Computed values

Q: What does PBE0 give for rock-salt ClTl?
A: The calculated minimum direct energy gap is 3.589 eV.
Measurements on ClTl (Pm-3m) find a smallest direct gap of 3.42 eV.

Task: estimate the HSE06@PBE result for ZB InP ([110] axis strained uniaxially by +2.4%).
Answer: calculated minimum direct energy gap 1.192 eV
In the lab, unstrained InP (zincblende, F-43m) shows a band gap of 1.41 eV (0 K).

Task: estimate the PBE+D3(BJ) result for zinc-blende ZnSe (F-43m).
Answer: calculated minimum direct energy gap 1.328 eV
In the lab, ZnSe (F-43m) shows a band gap of 2.67 eV (cubic, 300 K).

Task: estimate the GW (G0W0 from PBE) result for rock-salt OSr (Fm-3m, #225) ((111) in-plane biaxial strain of -1%).
Answer: calculated minimum direct energy gap 4.980 eV
Measurements on unstrained OSr (NaCl type, Fm-3m) find a smallest direct gap of 5.79 eV (single crystal, 2 K, direct gap at X point).

Q: What does HSE06@PBE give for rutile GeO2 (under 4 GPa pressure)?
A: The calculated minimum direct energy gap is 3.640 eV.
In the lab, GeO2 (rutile, P42/mnm) at ambient pressure shows a band gap of 4.68 eV (10 K, optical absorption).

Task: estimate the mBJ result for cubic Ba2InNbO6 (Fm-3m, #225).
Answer: calculated minimum direct energy gap 4.389 eV

Q: What does GGA-PBEsol give for In3AlAs4 (P-4m2) (on the lattice of In3AlP4)?
A: The calculated minimum direct energy gap is 0.682 eV.

Q: What does GGA-PBEsol give for orthorhombic As2Fe (Pnnm, #58)?
A: The calculated minimum direct energy gap is 0.455 eV.

Q: What does GGA-PBE give for α-GeTe (R3m) (-1% biaxial strain in the (0001) plane)?
A: The calculated minimum direct energy gap is 0.762 eV.

Task: estimate the PBE0@PBE result for orthorhombic AlAs3Ga2 (Imm2, #44).
Answer: calculated minimum direct energy gap 2.324 eV

Q: What does GW (G0W0 from PBEsol) give for cubic AsGa?
A: The calculated minimum direct energy gap is 1.306 eV.
When it is measured, the band gap is 1.43 eV (bulk).

Q: What does HSE03 give for half-Heusler GePdTi (under 20 GPa pressure)?
A: The calculated minimum direct energy gap is 2.072 eV.